At the PET-OMAD-S (machine-learned potential) level, Mg2HfTiN4 [P2/m] shows a bulk modulus of 198 GPa. According to PBEsol, AlGaTe3 [Cc, #9] (remark: doubtful) has a static dielectric constant κ of 13.0. At the PET-MAD-S 1.6 (machine-learned potential) level, ZrIn2Ga [I4/mmm] (at 1 GPa) shows a minimum optical phonon frequency ω_min at the Γ point (imaginary modes negative) of 88.78 cm^-1. At the GW (G₀W₀@HSE06) level, Al2Se5 [I4/m, #87] (-2% uniaxial strain parallel to [100]) shows a computed band gap E_g of 2.73 eV. At the HSE06+BSE level, zircon-type YVO4 shows a binding energy of the lowest zero-momentum exciton of 1.081 eV, an energy of the first bright exciton of 3.916 eV and a real part of the complex refractive index at 589 nm with excitonic effects of 2.119. In experiments on it, the refractive index is 1.97 (at 800 nm). According to LDA, Sr2CuPdCl8 [Fmmm, #69] (remark: not the ground state) has a magnetic moment of 0.00 Bohr magnetons per atom. At the r2SCAN+D3(BJ) level, ordered In0.25Ga0.75P0.25Sb0.5As0.25 [Pmm2, #25] shows a volume per atom of 26.0 Å^3/atom. According to LDA, Sn2Si2CGe3 [Amm2] (at 6 GPa) has a computed band gap E_g of 0.00 eV. According to rVV10, black P (remark: without LO-TO splitting) has a highest optical phonon frequency at Γ of 452 cm^-1. In experiments on it, the highest zone-centre phonon is 467 cm⁻¹ (orthorhombic A17 black phosphorus, Raman). According to PBEsol, ordered Zn0.5Cd0.5Cu2O3 [Pmm2, #25] has a bulk modulus of 90 GPa. At the HSE06 level, MgPd2Ga [Cmcm] shows a volume per atom of 15.1 Å^3/atom. According to PBEsol, ordered Ba0.5Sr0.5Mg2 [F-43m, #216] has a volume per atom of 31.5 Å^3/atom. According to vdW-DF-cx, BaSrPdAg [Amm2, #38] ((001) plane strained biaxially by +1%) has a density of states within about 0.2 eV of the Fermi energy of 0.507 states/eV per atom, a mean Fermi velocity ⟨v_F⟩ of 5.023 10⁵ m/s, a ΔE vs. the undeformed cell of 1.135 meV atom⁻¹ and an avg. in-plane stress (+ = tension) of 0.623 GPa. At the HSE06 level, Na2SnTeO6 [R3, #146] (+1% uniaxial strain parallel to [0001]) shows a computed direct band gap of 4.531 eV. At the SCAN+rVV10 level, LiMgZrAu [F-43m] shows a conduction-band effective mass of 0.49 mₑ. At the PBEsol level, TiTa3V2N6 [R32, #155] shows an elastic stiffness c33 of 694.2 GPa, an elastic stiffness c44 of 179.0 GPa, a Poisson's ratio (Voigt–Reuss–Hill average) of 0.247, a longitudinal wave speed c_L in a polycrystal of 7.407 km s⁻¹, a polycrystalline shear wave velocity of 4.295 km s⁻¹ and a Θ_D (elastic) of 667.7 K. According to PET-OMAD-S (machine-learned potential), YAgIn5 [P4/mmm] has a Voigt–Reuss–Hill shear modulus of 15.58 GPa, a Young's modulus (Voigt–Reuss–Hill average) of 42.89 GPa, an elastic stiffness c11 of 80.11 GPa, an elastic stiffness c12 of 36.49 GPa, an elastic stiffness c13 of 52.88 GPa and an elastic stiffness c33 of 78.67 GPa. According to r2SCAN, Pb3SiGe4 [R3m, #160] has an E_f of 0.22 eV atom⁻¹. At the HSE06 level, HgCd2STe2 [C2, #5] shows a computed direct band gap of 1.231 eV and a direction-averaged hole mass m_h (harmonic mean) of 0.419 mₑ. At the r2SCAN level, Ba3Mg3AsP2H3 [R3, #146] shows a minimum optical phonon frequency ω_min at the Γ point (imaginary modes negative) of 69.49 cm^-1, an average high-frequency dielectric constant of 6.912, a n_∞ (orientational average) of 2.629 and a birefringence (n_e − n_o) of -0.062. At the PET-MAD-S 1.6 (machine-learned potential) level, Ga2AlN2P [Imm2, #44] shows a Voigt–Reuss–Hill shear modulus of 81.22 GPa, a Young's modulus (Voigt–Reuss–Hill average) of 204.4 GPa, a Poisson's ratio (Voigt–Reuss–Hill average) of 0.259, a H_V (empirical estimate) of 12.26 GPa, a longitudinal wave speed c_L in a polycrystal of 7.394 km s⁻¹ and a polycrystalline shear wave velocity of 4.220 km s⁻¹. According to PBEsol, monteponite (CdO) ((110) plane strained biaxially by -1.5%) has a density of states within about 0.2 eV of the Fermi energy of 0.194 states/eV per atom, a mean Fermi velocity ⟨v_F⟩ of 2.307 10⁵ m/s, a ΔE vs. the undeformed cell of 3.674 meV atom⁻¹ and an avg. in-plane stress (+ = tension) of -3.070 GPa. According to r2SCAN+SOC, VPdNi2Ge2 [P4mm, #99] has a density of states within about 0.2 eV of the Fermi energy of 0.864 states/eV per atom. At the PET-OMat-S (machine-learned potential) level, V3CuN [Pm-3m] shows a volume per atom of 11.8 Å^3/atom.